DFT results

Task: estimate the r²SCAN+rVV10 result for In$_{3}$GaSe$_{3}$S (No. 156).
Answer: mean electron mass 0.13 m_e

When Al2Se3 (α) is measured, the band gap is 3.1 eV.
Q: What does GW (G₀W₀@PBE) give for Al$_{2}$Se$_{3}$ (No. 146)?
A: The calculated band gap is 2.43 eV.

Q: What does HSE06 give for ordered Sn$_{0.25}$Ge$_{0.75}$Se (No. 6) (-3.6% strain along [010], no Poisson relaxation)?
A: The calculated band gap is 0.62 eV.

Experimentally, unstrained GaFeO3 (orthorhombic Pc2_1n, Pna21) has a saturation moment per atom of 0.09 μB (ceramic, 5 K, vibrating sample magnetometry).
Task: estimate the PBE result for GaFeO$_{3}$ (No. 155) (ε$_{biax}$ = -1.2% in the (11-20) plane) (remark: not the ground state).
Answer: net moment 1.00 μB/atom

Q: What does WC give for CuGaAsCl (No. 24) (ε$_{biax}$ = -0.8% in the (100) plane) (remark: doubtful: the gap is so narrow that the bands may be crossed or inverted)?
A: The calculated smallest direct gap is 0.256 eV.

Q: What does PBE give for GaAlNBi (Pmm2)?
A: The mean Fermi velocity is 7.032 10⁵ m/s.

Task: estimate the MACE-MPA-0 (machine-learned potential) result for Sn2HfGeN4 (Cm).
Answer: volume 15.6 Å³/atom

Q: What does PBE0@PBE give for a sheet of Bi2S3 (-2% biaxial strain in its plane)?
A: The electron affinity is 4.56 eV.